Calculated properties

DFT-r2SCAN predicts that NiAuSb2 in P-3m1 has a V/N of 20.4 A^3/atom. DFT-HSE06 gives Al3Ni2Sr in P6/mmm a compression modulus of 91 GPa. DFT-HSE06 gives Mn4CP in I422 (remark: doubtful: it relaxed to a cell whose proportions differ from the given one's by over 8%) a magnetization M of 2.34 μ_B/atom. SevenNet-l3i5 (machine-learned potential) gives Fe2SrO6 in P-31m (remark: not the ground state) a stiffness matrix element C44 of 34.27 GPa, a Poisson's ratio (Voigt–Reuss–Hill average) of 0.322, a longitudinal wave velocity of the polycrystalline aggregate of 5.491 km/s, a transverse wave speed cT in a polycrystalline solid of 2.812 km/s and an elastic Debye temperature θD of 398.6 K. DFT-PBEsol predicts that In2Cu2Co in P3m1 (lattice fixed to that of CoAu2In2) has a wavenumber of the lowest-lying optical phonon at the Brillouin zone centre (negative if imaginary) of 68.52 cm^-1. DFT-PBEsol gives Pd2CuIn in I4/mmm a room-temperature resistivity of 3.4 μΩ·cm. PET-MAD-S 1.6 (machine-learned potential) gives AgCu2Sn in Ama2 a V/N of 15.8 A^3/atom. DFT-PBEsol gives BaRu2Sn2 in I4/mmm an enthalpy of formation of -0.21 eV per atom. PET-OMAD-S (machine-learned potential) gives LiSePS in Pm (remark: without LO-TO splitting) a maximum zone-center phonon frequency (no LO-TO splitting) of 517 cm^-1. vdW-DF3-opt2 predicts that LaSe2 in Immm has a theoretical energy band gap of 0.77 eV. When LaSe2 (P21/c) is measured, the band gap is 1.06 eV (film, optical transmission). DFT-r2SCAN predicts that Al3BN4 in P-43m (pressurized to 1.5 GPa) has a V/N of 9.2 A^3/atom. PET-OMat-S (machine-learned potential) predicts that Zn2HgMgSe4 in P-4m2 (-1.5% isotropic strain within the (001) plane) has a wavenumber of the lowest-lying optical phonon at the Brillouin zone centre (negative if imaginary) of 29.54 cm^-1. DFT-r2SCAN predicts that PdRb2S2 in Immm (+1% uniaxial deformation along [100]) (remark: without LO-TO splitting) has a maximum zone-center phonon frequency (no LO-TO splitting) of 314 cm^-1. r²SCAN+D3(BJ) predicts that Al2S2Te in C2/m has an average distance between Te and its 3 nearest neighbours of 2.680 Å. DFT-PBEsol gives TiIrCoAl in F-43m (at 16 GPa) a theoretical energy band gap of 0.00 eV. DFT-PBEsol gives HfV2N in P4/nmm an electronic DOS in a window of about ±0.2 eV centered on the Fermi energy of 0.822 states/eV per atom. DFT-r2SCAN gives Sn5S2Se2Te in R3m (-2.4% isotropic strain within the (10-10) plane) (remark: doubtful: the cell's symmetry or starting geometry may have kept it from a lower structure) a theoretical energy band gap of 0.00 eV. DFT-PBEsol gives Sn2Cd2Sr in I4/mmm an electronic DOS in a window of about ±0.2 eV centered on the Fermi energy of 0.433 states/eV per atom, a direction-averaged Drude plasma frequency of 4.353 eV, a basal-plane Drude plasma energy ħω_p of 4.120 eV, a Drude plasma energy ħω_p along the c axis of 4.785 eV, a (ρλ)_avg over directions of 18.11 10⁻¹⁶ Ω m² and a basal-plane ρλ of 21.81 10⁻¹⁶ Ω m². DFT-r2SCAN predicts that BiYNa2Te4 in P2/m (+1% isotropic strain within the (100) plane) has a wavenumber of the lowest-lying optical phonon at the Brillouin zone centre (negative if imaginary) of 39.61 cm^-1, a direction-averaged optical dielectric constant of 8.567 and a direction-averaged n(0) of 2.927. DFT-PBEsol gives Y2S3 in Fddd (lattice fixed to that of Sc2S3) a wavenumber of the lowest-lying optical phonon at the Brillouin zone centre (negative if imaginary) of 47.60 cm^-1. rev-vdW-DF2 gives GaSrN in P4/nmm (-1% uniaxial deformation along [100]) a theoretical energy band gap of 0.00 eV. PBEsol+D3(BJ) gives Pb2Hg2MgS5 in Imm2 a directionally averaged hole effective mass (harmonic mean) of 0.895 m₀. HSE06+D3 predicts that SiSSe in C2/m (-1.5% isotropic strain within the (001) plane) has a theoretical direct gap Eg,dir of 3.764 eV, an E_strained − E_unstrained of 2.664 meV atom⁻¹ and an average in-plane stress (tensile positive) of -0.976 GPa. GFN1-xTB (tight binding) gives SnSiGe2 in P3m1 (+3% isotropic strain within the (0001) plane) a V/N of 26.6 A^3/atom.